Computed values

r²SCAN run on ThPt₂B₂C [I4/mmm] finished: lattice constant a = 3.825 Å, lattice constant c = 10.92 Å, density = 13.63 g/cm³, mean distance to the nearest neighbour = 1.956 Å, shortest distance between two atoms = 1.490 Å; vs measured: a = 3.83, c = 10.86 Å (polycrystal, powder X-ray diffraction)
r²SCAN run on Nb₂CrMn [P4/mmm], neutral Nb vacancy, 32-atom cell, from the pure elements finished: formation energy = 5.1 eV
LDA run on ZrTi2C3 [I4/mmm], (110) surface, 8.9 Å film finished: density of states within about 0.2 eV of the Fermi level = 0.187 states/eV per atom
rev-vdW-DF2 run on Cd₃HgO₄ [Pmmm] finished: calculated band gap = 0.0 eV
MS-PBEl run on FrInO₂(110) slab [I4̄2d], 11.2 Å film finished: electron affinity = 2.5 eV
r²SCAN run on Cd₄Se₃Te(112̄0) slab [R3m], 10.9 Å film finished: calculated band gap = 1.5 eV
PBEsol run on Sc₅Al₃ [I4/mmm] finished: calculated band gap = 0.0 eV
LDA run on Co₃Si(100) slab [Pmmn], 4.0 Å film finished: calculated band gap = 0.0 eV; vs measured: bulk Co3Si (phase not stated): band gap = 0 eV (metallic, no gap)